- CuCoCr (space group Imm2): DFT-PBEsol unit-cell parameter a 2.487 angstrom, lattice parameter b 3.503 angstrom, lattice parameter c 7.426 angstrom, ρ 8.955 g/cm^3, ⟨d<sub>NN</sub>⟩ 2.438 angstrom, minimum distance between any two atoms 2.433 angstrom
- polar orthorhombic ZrO<sub>2</sub>, N-for-O substitution (N<sub>O</sub>) (3-fold site), 6.25% N doping: DFT-r2SCAN unit-cell parameter a 5.288 angstrom, lattice parameter b 5.087 angstrom, lattice parameter c 5.123 angstrom, average of the 3 shortest interatomic distances from the doping site 2.173 angstrom, ΔV<sub>atom</sub>/V<sub>atom</sub> 0.684 %
- ZrTiO4 (space group I-4m2): DFT-PBE unit-cell parameter a 3.912 angstrom, lattice parameter c 10.25 angstrom, ρ 4.299 g/cm^3, ⟨d<sub>NN</sub>⟩ 1.995 angstrom, minimum distance between any two atoms 1.982 angstrom [observed: ZrTiO4 (orthorhombic, Pbcn): density 5.15 g/cm³ (theoretical density from unit cell)]
- AlSc<sub>5</sub>N<sub>6</sub> (space group C2/m): DFT-PBE unit-cell parameter a 16.31 angstrom, lattice parameter b 3.144 angstrom, lattice parameter c 5.461 angstrom
- 4H-ZnS (space group P63mc): DFT-PBE unit-cell parameter a 3.846 angstrom, lattice parameter c 12.59 angstrom [observed: a = 3.82, c = 12.48 Å (4H)]
- CrB4 (space group Immm): DFT (LDA) unit-cell parameter a 2.807 angstrom, lattice parameter b 4.675 angstrom, lattice parameter c 5.423 angstrom, ρ 4.444 g/cm^3, ⟨d<sub>NN</sub>⟩ 1.781 angstrom, minimum distance between any two atoms 1.709 angstrom [observed: a = 2.872, b = 4.748, c = 5.486 Å (293 K, diffraction, on the paper's own axes); CrB4 (orthorhombic, Pnnm): density 4.25 g/cm³]
- AgP<sub>2</sub> (space group P2<sub>1</sub>/c): DFT-PBE unit-cell parameter a 6.241 angstrom, lattice parameter b 5.116 angstrom, lattice parameter c 7.892 angstrom, ρ 4.873 g/cm^3, ⟨d<sub>NN</sub>⟩ 2.311 angstrom, ∠(a, c) of the conventional cell 113.3 deg [observed: a = 6.217, b = 5.059, c = 7.806 Å (on the paper's own axes), density 5.01 g/cm³]
- A-type Sc<sub>2</sub>O<sub>3</sub>, N-for-O substitution (N<sub>O</sub>) (6-fold site), 16.7% N doping: DFT-PBEsol unit-cell parameter a 3.359 angstrom, lattice parameter c 5.584 angstrom, average of the 6 shortest interatomic distances from the doping site 2.386 angstrom, ΔV<sub>atom</sub>/V<sub>atom</sub> 1.301 %
- CsSbP2O8 (space group P-3): DFT-r2SCAN unit-cell parameter a 4.847 angstrom, lattice parameter c 9.242 angstrom [observed: a = 4.825, c = 9.226 Å (293 K, diffraction)]
- Sb (space group C2/m), substitutional Ge dopant (Ge<sub>Sb</sub>), 12.5% Ge doping, +0.75% biaxial strain in the (11-20) plane: DFT-PBEsol unit-cell parameter a 7.527 angstrom, lattice parameter b 4.166 angstrom, lattice parameter c 4.474 angstrom, average of the 6 shortest interatomic distances from the doping site 3.044 angstrom, ΔV<sub>atom</sub>/V<sub>atom</sub> -3.429 %
- ordered Al<sub>0.2</sub>Sc<sub>0.8</sub>N (space group I4/m): DFT-PBEsol unit-cell parameter a 6.939 angstrom, lattice parameter c 4.422 angstrom
- α-quartz SiO2 (space group P3121), N substituting for O, 1 in 18: DFT-PBEsol unit-cell parameter a 4.962 angstrom, lattice parameter c 5.440 angstrom, average of the 2 shortest interatomic distances from the doping site 1.704 angstrom, ΔV<sub>atom</sub>/V<sub>atom</sub> 0.836 %
- WCu<sub>2</sub>S<sub>2</sub>Se<sub>2</sub> (space group Cmm2): PBE+D3(BJ) unit-cell parameter a 7.572 angstrom, lattice parameter b 7.842 angstrom, lattice parameter c 5.214 angstrom, ρ 5.717 g/cm^3, ⟨d<sub>NN</sub>⟩ 2.296 angstrom, average interlayer distance d 5.214 angstrom
- Sn2AsBr (space group Pmn2_1): rev-vdW-DF2 unit-cell parameter a 4.180 angstrom, lattice parameter b 11.51 angstrom, lattice parameter c 4.887 angstrom, ρ 5.538 g/cm^3, ⟨d<sub>NN</sub>⟩ 2.786 angstrom, average interlayer distance d 11.51 angstrom
- NiPtSi (space group P31m), As substituting for Si (next to 6 Ni and 3 Pt), 1 in 9: DFT-PBEsol unit-cell parameter a 6.474 angstrom, lattice parameter c 3.223 angstrom, average of the 9 shortest interatomic distances from the doping site 2.551 angstrom, ΔV<sub>atom</sub>/V<sub>atom</sub> 0.826 %
- CuLaSi (space group P6<sub>3</sub>/mmc), Ge-for-Si substitution (Ge<sub>Si</sub>), 1 out of 8: DFT-PBEsol unit-cell parameter a 4.209 angstrom, lattice parameter c 8.129 angstrom, average of the 3 shortest interatomic distances from the doping site 2.475 angstrom, ΔV<sub>atom</sub>/V<sub>atom</sub> 0.312 %
- ordered Zr<sub>0.5</sub>Ti<sub>0.5</sub>N (space group P-6m2): DFT-PBEsol unit-cell parameter a 3.048 angstrom, lattice parameter c 5.255 angstrom
- Os<sub>2</sub>ThSi<sub>2</sub> (space group I4/mmm), Co-for-Os substitution (Co<sub>Os</sub>), 1 out of 10: DFT-r2SCAN unit-cell parameter a 4.199 angstrom, lattice parameter c 9.781 angstrom, average of the 4 shortest interatomic distances from the doping site 2.356 angstrom, ΔV<sub>atom</sub>/V<sub>atom</sub> -0.982 %
- fluorite-type SrCl<sub>2</sub> (space group Fm-3m), Ca-for-Sr substitution (Ca<sub>Sr</sub>), 1 out of 16: DFT-r2SCAN unit-cell parameter a 6.977 angstrom, average of the 8 shortest interatomic distances from the doping site 2.950 angstrom, ΔV<sub>atom</sub>/V<sub>atom</sub> -0.731 %
- Ag<sub>2</sub>S (space group Cmcm): DFT-PBEsol unit-cell parameter a 4.646 angstrom, lattice parameter b 6.950 angstrom, lattice parameter c 7.205 angstrom, ρ 7.075 g/cm^3, ⟨d<sub>NN</sub>⟩ 2.417 angstrom, minimum distance between any two atoms 2.390 angstrom [observed: Ag2S (acanthite/argentite): density 7.248 g/cm³]
- Al<sub>3</sub>P<sub>2</sub>As (space group Imm2), Zn-for-Al substitution (Zn<sub>Al</sub>) (next to 2 As and 2 P), 1 out of 15: DFT-PBEsol unit-cell parameter a 3.893 angstrom, lattice parameter b 11.74 angstrom, lattice parameter c 5.561 angstrom, average of the 4 shortest interatomic distances from the doping site 2.392 angstrom, ΔV<sub>atom</sub>/V<sub>atom</sub> -0.276 %
- NbSi<sub>3</sub>C<sub>4</sub> (space group P3m1): DFT-r2SCAN unit-cell parameter a 3.133 angstrom, lattice parameter c 10.63 angstrom
- TiZnO<sub>3</sub> (space group P-1), Mg-for-Zn substitution (Mg<sub>Zn</sub>), 1 out of 6: DFT-PBEsol unit-cell parameter a 3.166 angstrom, lattice parameter b 5.812 angstrom, lattice parameter c 6.595 angstrom, average of the 6 shortest interatomic distances from the doping site 2.107 angstrom, ΔV<sub>atom</sub>/V<sub>atom</sub> -0.117 %
- Ge<sub>2</sub>Sb<sub>2</sub>Te<sub>5</sub> (space group Cm), Pb-for-Sb substitution (Pb<sub>Sb</sub>) (site 1 of 2), 1 out of 8: DFT-r2SCAN unit-cell parameter a 13.57 angstrom, lattice parameter b 6.080 angstrom, lattice parameter c 9.580 angstrom, average of the 6 shortest interatomic distances from the doping site 3.195 angstrom, ΔV<sub>atom</sub>/V<sub>atom</sub> 0.754 %
- Nb<sub>2</sub>BiTaLi<sub>4</sub>O<sub>12</sub> (space group R3): DFT-PBEsol unit-cell parameter a 5.176 angstrom, lattice parameter c 27.80 angstrom, ρ 6.144 g/cm^3, ⟨d<sub>NN</sub>⟩ 1.950 angstrom, Nb–neighbour distance averaged over the 6 closest atoms 1.990 angstrom
- TaMoS2Se2 (space group P3m1): PBE+D3(BJ) unit-cell parameter a 3.290 angstrom, lattice parameter c 12.32 angstrom
- Hf<sub>2</sub>N<sub>2</sub>S (space group P6<sub>3</sub>/mmc), F-for-S substitution (F<sub>S</sub>), 1 out of 6: DFT-PBEsol unit-cell parameter a 3.560 angstrom, lattice parameter c 12.60 angstrom, average of the 12 shortest interatomic distances from the doping site 2.944 angstrom, ΔV<sub>atom</sub>/V<sub>atom</sub> -0.050 %
- Ni<sub>2</sub>PdZrSi<sub>4</sub> (space group Pm): DFT-PBEsol unit-cell parameter a 5.440 angstrom, lattice parameter b 3.620 angstrom, lattice parameter c 11.46 angstrom, ρ 6.330 g/cm^3, ⟨d<sub>NN</sub>⟩ 2.366 angstrom, ∠(a, c) of the conventional cell 96.61 deg
- ordered Sb<sub>2</sub>Se<sub>1.5</sub>Te<sub>1.5</sub> (space group P-1): DFT-PBE unit-cell parameter a 4.202 angstrom, lattice parameter b 7.234 angstrom, lattice parameter c 10.79 angstrom
- C14 Ru<sub>2</sub>Sc, Hf-for-Sc substitution (Hf<sub>Sc</sub>), 25% Hf doping: DFT-PBE unit-cell parameter a 5.132 angstrom, lattice parameter c 8.616 angstrom, average of the 16 shortest interatomic distances from the doping site 3.068 angstrom, ΔV<sub>atom</sub>/V<sub>atom</sub> -0.126 %
- PdPtCo<sub>2</sub>Si<sub>2</sub> (space group P-4m2), Zn-for-Pd substitution (Zn<sub>Pd</sub>), 1 out of 4: DFT-PBE unit-cell parameter a 3.897 angstrom, lattice parameter c 5.468 angstrom, average of the 10 shortest interatomic distances from the doping site 2.634 angstrom, ΔV<sub>atom</sub>/V<sub>atom</sub> -0.146 %
- InHf<sub>2</sub>C MAX phase, O-for-C substitution (O<sub>C</sub>), 1 out of 8: DFT-r2SCAN unit-cell parameter a 3.307 angstrom, lattice parameter c 14.68 angstrom, average of the 6 shortest interatomic distances from the doping site 2.289 angstrom, ΔV<sub>atom</sub>/V<sub>atom</sub> -0.827 %